{"formula": "MgCu2-type ScNi2", "xc": "DFT-PBE", "cell parameter a [Å]": 6.913, "expt.": "a = 6.906 Å (diffraction)"}
{"formula": "YTaW4", "sg": "F-43m, cubic", "case": "neutral vacant yttrium site, calculated in a cell of 24 atoms", "xc": "DFT-PBE", "electronic DOS in a window of about ±0.4 eV centered on the Fermi energy [states/eV per atom]": 0.683}
{"formula": "MgCuAl4O8", "sg": "F-43m", "case": "neutral O vacancy (next to 3 Al and 1 Mg), 28-atom cell", "xc": "DFT-PBEsol", "remark": "doubtful: the average over energy may be far from the value at the Fermi level itself, and can even change the other way", "electronic DOS in a window of about ±0.4 eV centered on the Fermi energy [states/eV per atom]": 0.255}
{"formula": "CuPt-ordered In2SbAs", "sg": "R3m", "case": "(11-20) surface, 6.7 Å film", "xc": "DFT-PBEsol", "nearest-neighbor distance averaged over all atoms [Å]": 2.682, "extent of the slab's atomic coordinates along the surface normal [Å]": 5.196, "shortest interatomic distance [Å]": 2.615}
{"formula": "Ga6TeSe3S2", "sg": "Cm", "case": "sheet, 3 layers", "xc": "PBE+D3(BJ)", "remark": "doubtful", "electron affinity [eV]": 4.60}
{"formula": "NbVO5", "sg": "Cm, monoclinic", "xc": "DFT-HSE06", "theoretical bandgap [eV]": 3.24}
{"formula": "InTeI", "case": "sheet", "xc": "HSE06@PBE", "theoretical maximum gap around the Fermi energy [eV]": 2.745, "theoretical energy of the lowest unoccupied state relative to the highest occupied state [eV]": 2.745}
{"formula": "Al3GaPAs3", "sg": "Pm", "xc": "DFT-PBEsol", "V/N [Å³ per atom]": 22.2}
{"formula": "TiNb5Cr2C4", "sg": "Pm, monoclinic", "xc": "PET-OMat-S (machine-learned potential)", "Voigt–Reuss–Hill shear modulus [GPa]": 98.14, "aggregate Young's modulus Y (VRH) [GPa]": 254.9, "ω_max(Γ) of the simulation cell [cm^-1]": 653.9}
{"formula": "monoclinic Cr3Te4", "xc": "DFT-PBEsol", "electronic DOS in a window of about ±0.2 eV centered on the Fermi energy [states/eV per atom]": 0.432, "DOS spin polarization near E_F [%]": 34.81, "largest local spin magnetic moment μ_spin [Bohr magnetons]": 3.136, "expt.": "ordered moment 2.68 μB (monoclinic, single crystal, for Cr, 3 K, field-dependent magnetization M(H))"}
{"formula": "B2NP (11-20) surface", "sg": "R3m, rhombohedral", "case": "8.6 Å thick film", "xc": "PW91", "ionization energy [eV]": 4.80}
{"formula": "YNi2B2C", "sg": "I4/mmm", "case": "(100) surface, 7.1 Å film", "xc": "DFT-PBE", "work function [eV]": 4.09}
{"formula": "ordered Ba0.5Sr0.5F2", "sg": "R-3m, rhombohedral", "xc": "DFT-PBE", "remark": "doubtful", "harmonic average of the effective mass of holes over crystal directions [m_e]": 4.085}
{"formula": "β-Ge3N4", "sg": "P63/m", "case": "neutral N vacancy (site 2 of 2), 28-atom cell", "xc": "DFT (LDA)", "remark": "doubtful", "net spin magnetization integrated over the cell [Bohr magnetons]": 0.444, "largest local spin magnetic moment μ_spin [Bohr magnetons]": 0.021}
{"formula": "ordered AgGa0.5Al0.5O2 (11-20) surface", "sg": "P-3m1, trigonal", "case": "7.4 Å thick film", "xc": "DFT-PBE", "ionization energy [eV]": 5.33}
{"formula": "In3Se2S", "sg": "Cm, monoclinic", "xc": "optB88-vdW", "m_e* [m_e]": 0.10}
{"formula": "galena (lead sulfide)", "case": "substitutional chlorine impurity at the sulfur site, 1 out of 16", "xc": "DFT (LDA)", "substitution energy E_sub [eV]": -0.27}
{"formula": "Ga6As5Sb", "sg": "R3, rhombohedral", "case": "neutral vacant gallium site (site 3 of 4), calculated in a cell of 24 atoms", "xc": "DFT-PBEsol", "mean outward displacement of first-shell atoms from the defect site [Å]": -0.233, "max. displacement of host atoms [Å]": 0.279}
{"formula": "BiSbSe2Te", "sg": "R3m, rhombohedral", "xc": "PBE+D3(BJ)", "m_e* [m_e]": 0.12}
{"formula": "LaY3O6", "sg": "P3m1, trigonal", "xc": "r2SCAN+rVV10", "V/N [Å³ per atom]": 14.1}
{"formula": "lutetium arsenate", "sg": "I4_1/amd, tetragonal", "case": "substitutional germanium impurity at the arsenic site, 1 out of 8", "xc": "DFT-PBEsol", "net spin magnetization integrated over the cell [Bohr magnetons]": 1, "largest local spin magnetic moment μ_spin [Bohr magnetons]": 0.128}
{"formula": "molybdenum mononitride (10-10) surface", "sg": "P6_3/mmc, hexagonal", "case": "5.0 Å thick film", "xc": "DFT-r2SCAN", "work function [eV]": 4.45, "expt.": "MoN (phase not stated): work function 5.33 eV (capacitor top electrode material)"}
{"formula": "LuScSi2O7", "sg": "C2, monoclinic", "case": "neutral vacant silicon site, 33 atoms per supercell, pure elements as reference", "xc": "DFT-r2SCAN", "ΔE_f [eV]": 15.69}
{"formula": "Ta6C2N (11-20) surface", "sg": "P312, trigonal", "case": "10.8 Å thick film", "xc": "DFT-PBE", "E_surf [J/m2]": 3.45}